Calculated properties

With GGA-PBE, we obtain for roquesite (CuInS₂) (-2% biaxial strain in the (001) plane) a volume of 21.5 Å³/atom. In the lab, unstrained CuInS2 (I-42d) shows a volume of 21.20 Å³/atom (diffraction). Calculations on zinc-blende AlP [F-43m] (+1.2% uniaxial strain along [110]) with PET-OMat-S+D3(BJ) (machine-learned potential) yield a volume of 20.4 Å³/atom. Calculations on orthorhombic Mn₃NiGe₂O₈ [No. 74] with PBE+U yield a volume of 11.5 Å³/atom. Calculations on rhombohedral HgZnSeTe [No. 160] with GGA-PBEsol yield a volume of 28.4 Å³/atom. Calculations on Sn2ScTaO6 [Pmm2] with DFT-LDA yield a volume of 13.1 Å³/atom. Calculations on GeSi11 [C2] with GGA-PBE yield a volume of 20.8 Å³/atom. Calculations on tetragonal Ba₂TiSnO₆ [No. 123] (+1.6% biaxial strain in the (100) plane) with GGA-PBEsol yield a volume of 13.7 Å³/atom. With r2SCAN+rVV10, we obtain for rhombohedral SnGe₂Sb₂Se₆ [No. 160] a volume of 25.9 Å³/atom. Calculations on cubic Co₃Au [No. 221] with GGA-PBEsol yield a volume of 12.1 Å³/atom. Calculations on rhombohedral In₄NAsSb₂ [No. 160] with DFT-LDA yield a volume of 27.0 Å³/atom. Calculations on CdHfO3 [C2/m] with GGA-PBE yield a volume of 14.1 Å³/atom. Calculations on BaNi2As2O8 [R-3] with GGA-PBEsol yield a volume of 12.7 Å³/atom. In experiments on it, the volume is 12.82 Å³/atom (diffraction). Calculations on trigonal InGaP₂ [No. 156] with DFT-LDA yield a volume of 22.3 Å³/atom. With GGA-PBEsol, we obtain for PbTeO3 [P21/m] a volume of 17.1 Å³/atom. Experiment gives PbTeO3 (C2/c) a volume of 17.79 Å³/atom (diffraction). With GGA-PBEsol, we obtain for hexagonal CuTe [No. 186] a volume of 24.1 Å³/atom. In experiments on CuTe (Pmmn), the volume is 21.37 Å³/atom (diffraction). With GGA-PBEsol, we obtain for trigonal In₃NPAs [No. 156] a volume of 22.7 Å³/atom. Calculations on rhombohedral ZrTi₄Nb₃N₈ [No. 160] (+3% uniaxial strain along [0001]) with DFT-LDA yield a volume of 10.0 Å³/atom. With PET-MAD-S 1.6+D3(BJ) (machine-learned potential), we obtain for WMoS3Se [P3m1] (+1% biaxial strain in the (0001) plane) a volume of 18.9 Å³/atom. Calculations on CuO [P42/mmc] with LAK yield a volume of 11.3 Å³/atom. In the lab, CuO (C2/c) shows a volume of 9.85 Å³/atom (diffraction). With r2SCAN+rVV10, we obtain for Sr2ZrGeO6 [Amm2] a volume of 12.8 Å³/atom. With SevenNet-0+D3(BJ) (machine-learned potential), we obtain for InAlO3 [R3m] a volume of 12.3 Å³/atom. Calculations on rhombohedral SnSi₃ [No. 160] (+3% uniaxial strain along [0001]) with GGA-PBE yield a volume of 24.5 Å³/atom. Calculations on Ge4SeTe3 [C2/m] (at 8 GPa) with DFT-LDA yield a volume of 21.9 Å³/atom. With GGA-PBE, we obtain for tetragonal MgO [No. 136] (-1% uniaxial strain along [001]) a volume of 12.7 Å³/atom. Measurements on unstrained MgO (Fm-3m) find a volume of 9.35 Å³/atom (300 K, diffraction). Calculations on orthorhombic Mg₃Cd₂O₅ [No. 71] (+1% biaxial strain in the (001) plane) with MACE-MPA-0+D3(BJ) (machine-learned potential) yield a volume of 11.1 Å³/atom. Calculations on hexagonal CoAl [No. 194] with DFT-LDA (remark: doubtful) yield a volume of 11.5 Å³/atom. Calculations on orthorhombic BaZn₂Si₂ [No. 44] with GGA-PBEsol yield a volume of 19.9 Å³/atom. Calculations on monoclinic WMo₃S₅Se₃ [No. 6] (+1% uniaxial strain along [010]) with PET-OMat-S+D3(BJ) (machine-learned potential) yield a volume of 18.5 Å³/atom. Calculations on rhombohedral PbCdSe₂ [No. 166] with GGA-PBE yield a volume of 26.7 Å³/atom. With r2SCAN+rVV10, we obtain for rhombohedral GeSc₂Te₄ [No. 166] a volume of 29.1 Å³/atom. Calculations on rhombohedral Na₄LiF₅ [No. 166] (+0.5% uniaxial strain along [0001]) with SevenNet-l3i5 (machine-learned potential) yield a volume of 12.1 Å³/atom. Calculations on cubic AgCu₂In [No. 216] (at 8 GPa) with GGA-PBEsol yield a volume of 14.2 Å³/atom.